SnC in P42/mnm, +0.5% uniaxial strain along [001] by rev-vdW-DF2 => volume 17.1 Å^3/atom
monoclinic Sb₂STe₂ in C2/m by PET-MAD-S 1.6+D3(BJ) (machine-learned potential) => volume 30.0 Å^3/atom
monoclinic ordered CdS₀.₅Se₀.₅ in Cm by Stillinger-Weber (force field) => volume 26.2 Å^3/atom
rhombohedral ordered GaP₀.₆Sb₀.₄ in R3m, under uniaxial strain of +1.6% in the [11-20] direction by DFT (PBEsol) => volume 23.5 Å^3/atom
trigonal Y₂ZrRh₃ in P-3m1 by N12 => volume 18.8 Å^3/atom
monoclinic ordered CoPSe₀.₅S₀.₅ in P2₁ by LDA+U => volume 13.1 Å^3/atom
tetragonal V₂Ni₃ in I4/mmm by DFT (PBEsol) => volume 11.2 Å^3/atom
orthorhombic YRhNi in Imma by DFT (r2SCAN) => volume 16.3 Å^3/atom
Li2Nb2Se3Te in P3m1 by DFT (LDA) => volume 18.2 Å^3/atom
orthorhombic TiTe₂ in Fdd2 by DFT (LDA) => volume 27.1 Å^3/atom [experiment: TiTe2 (P-3m1): volume = 26.76 Å³/atom (diffraction)]
Sn2O3 in P21/c by MACE-MPA-0 (machine-learned potential) => volume 14.6 Å^3/atom
tetragonal CuGa₄AlTe₈ in P-42m by r²SCAN+rVV10+SOC => volume 29.8 Å^3/atom